Computed values

At the r²SCAN level, monoclinic InB$_{3}$O$_{6}$ (#5) shows an average volume per atom of 12.0 A^3/atom.
At the r2SCAN+U level, monoclinic MgVSi$_{2}$O$_{6}$ (#15) shows an average volume per atom of 10.3 A^3/atom.
At the r²SCAN level, orthorhombic La$_{3}$Ru$_{8}$B$_{6}$ (#69) shows an average volume per atom of 14.0 A^3/atom.
According to r2SCAN+rVV10, tetragonal Ga$_{4}$SnSb$_{2}$Te (#121) has an average volume per atom of 29.0 A^3/atom.
At the r²SCAN level, hexagonal WCr$_{47}$C$_{48}$ (#189) shows an average volume per atom of 8.2 A^3/atom.
According to r²SCAN, orthorhombic CaYMg$_{6}$ (#38) has an average volume per atom of 25.9 A^3/atom.
At the r²SCAN level, tetragonal Nb$_{3}$S$_{2}$ (#139) shows an average volume per atom of 18.1 A^3/atom.
According to r²SCAN, monoclinic Hf$_{2}$PtCu (#11) has an average volume per atom of 17.8 A^3/atom.
According to r²SCAN, cubic ZrTa$_{3}$Si$_{4}$ (#221) (spin polarization neglected) has an average volume per atom of 17.4 A^3/atom.
At the r2SCAN+rVV10 level, alpha-tin(II) sulfide (#62) shows an average volume per atom of 24.6 A^3/atom. When it is measured, the volume is 24.19 Å³/atom (diffraction).
According to r2SCAN+U, monoclinic TiWO$_{4}$ (#10) has an average volume per atom of 11.0 A^3/atom.
At the r2SCANh level, monoclinic GaAl$_{15}$C$_{8}$S$_{8}$ (#5) shows an average volume per atom of 15.2 A^3/atom.